1. Nb3Mo3PtAl (space group Pmm2), -2.25% biaxial strain in the (100) plane, other dimensions held: GGA-PBE N(E) within ~0.2 eV of E_F 1.064 states/eV per atom
2. Ge2V2Te5 (space group P-3m1), +1.5% shear strain between [1-100] and [11-20]: rVV10 N(E) within ~0.2 eV of E_F 0.832 states/eV per atom, spin polarization near the Fermi level 94.85 %, maximum local spin moment 2.027 μ_B, ΔE vs. the undeformed cell 0.484 meV atom⁻¹, σ_shear 0.362 GPa
3. CrSb2 (space group Pnnm): GGA-PBEsol N(E) within ~0.2 eV of E_F 0.556 states/eV per atom, spin polarization near the Fermi level -92.65 %, maximum local spin moment 2.009 μ_B [observed: ordered moment 1.94 μB (marcasite, for Cr, neutron diffraction)]
4. Ti4AlC2As (space group P-6m2), +3% uniaxial strain along [1-100]: DFT-LDA N(E) within ~0.2 eV of E_F 0.519 states/eV per atom
5. Ru2PtAgAl (space group I4mm), +1.5% uniaxial strain along [110]: WC N(E) within ~0.2 eV of E_F 1.148 states/eV per atom, uniaxial stress σ (positive in tension) 2.397 GPa
6. CoSe (space group P63/mmc): GGA-PBE N(E) within ~0.2 eV of E_F 0.908 states/eV per atom, average Fermi velocity 3.417 10⁵ m/s
7. NbAsI (space group Cm), -4.5% uniaxial strain along [100], other dimensions held: GGA-PBE N(E) within ~0.2 eV of E_F 0.552 states/eV per atom, ΔE vs. the undeformed cell 17.36 meV atom⁻¹, uniaxial stress σ (positive in tension) -4.943 GPa
8. MgCu2 (space group Fd-3m), -2.25% biaxial strain in the (111) plane: revPBE N(E) within ~0.2 eV of E_F 0.404 states/eV per atom
9. InGa2AsBi2 (space group Cm), on the lattice of InAl2AsBi2: GGA-PBEsol (remark: doubtful) N(E) within ~0.2 eV of E_F 0.097 states/eV per atom
10. B1 LaSe: GGA-PBEsol N(E) within ~0.2 eV of E_F 0.586 states/eV per atom, average Fermi velocity 6.991 10⁵ m/s
11. Si2CGe (space group R3m), +1% biaxial strain in the (0001) plane, other dimensions held: GFN1-xTB (tight binding) N(E) within ~0.2 eV of E_F 0.101 states/eV per atom
12. MoReS2Se2 (space group P-6m2), +1.2% biaxial strain in the (0001) plane: r²SCAN N(E) within ~0.2 eV of E_F 0.439 states/eV per atom
13. CeY (space group R-3m): r²SCAN N(E) within ~0.2 eV of E_F 2.016 states/eV per atom, average Fermi velocity 2.176 10⁵ m/s, spin polarization near the Fermi level 39.67 %, maximum local spin moment 1.000 μ_B
14. BaAlGe (space group P-6m2): r²SCAN N(E) within ~0.2 eV of E_F 0.468 states/eV per atom, average Fermi velocity 5.009 10⁵ m/s, Voigt–Reuss–Hill shear modulus 37.73 GPa, Hill Young's modulus E_H 89.63 GPa, elastic modulus C11 111.5 GPa, elastic modulus C12 27.58 GPa
15. Ti2NbCu3 (space group P3m1), at 15 GPa: GGA-PBEsol (remark: doubtful: the k-mesh, or the interpolation on it, may be too coarse) N(E) within ~0.2 eV of E_F 0.942 states/eV per atom
16. TiMoSe4 (space group P-6m2), +0.75% shear strain between [0001] and [11-20]: GFN1-xTB (tight binding) (remark: doubtful: it relaxed to a cell whose proportions differ from the given one's by over 8%) N(E) within ~0.2 eV of E_F 0.321 states/eV per atom, ΔE vs. the undeformed cell -0.013 meV atom⁻¹, σ_shear -0.022 GPa
17. EuAl2Si2 (space group P-3m1), +0.5% uniaxial strain along [0001]: WC (remark: doubtful) N(E) within ~0.2 eV of E_F 0.558 states/eV per atom, spin polarization near the Fermi level 72.95 %
18. ZrSnTe4, two-dimensional crystal, +0.8% biaxial strain in its plane: DFT-LDA (remark: doubtful) N(E) within ~0.2 eV of E_F 0.343 states/eV per atom
19. Ga2NP (space group P3m1), -3% biaxial strain in the (0001) plane: GGA-PBE N(E) within ~0.2 eV of E_F 0.095 states/eV per atom, ΔE vs. the undeformed cell 21.55 meV atom⁻¹, direction-averaged in-plane stress σ_ip (positive for tension) -7.120 GPa
20. TaGe2 (space group I4/mmm), on the lattice of WGe2: PW91 N(E) within ~0.2 eV of E_F 0.267 states/eV per atom, average Fermi velocity 8.054 10⁵ m/s
21. WRu (space group P4/mmm): GGA-PBE N(E) within ~0.2 eV of E_F 0.990 states/eV per atom, average Fermi velocity 5.965 10⁵ m/s
22. WSiC2 (space group P3m1): DFT-LDA N(E) within ~0.2 eV of E_F 0.351 states/eV per atom
23. MoReS4, two-dimensional crystal, +0.8% biaxial strain in its plane: GGA-PBE N(E) within ~0.2 eV of E_F 0.579 states/eV per atom, ΔE vs. the undeformed cell 1.306 meV atom⁻¹, average in-plane stress σ_2D (+ tensile, − compressive) 0.626 N/m
24. Ni2GeSi (space group Pmc21), -1.5% uniaxial strain along [010], other dimensions held: LDA (VWN) N(E) within ~0.2 eV of E_F 0.263 states/eV per atom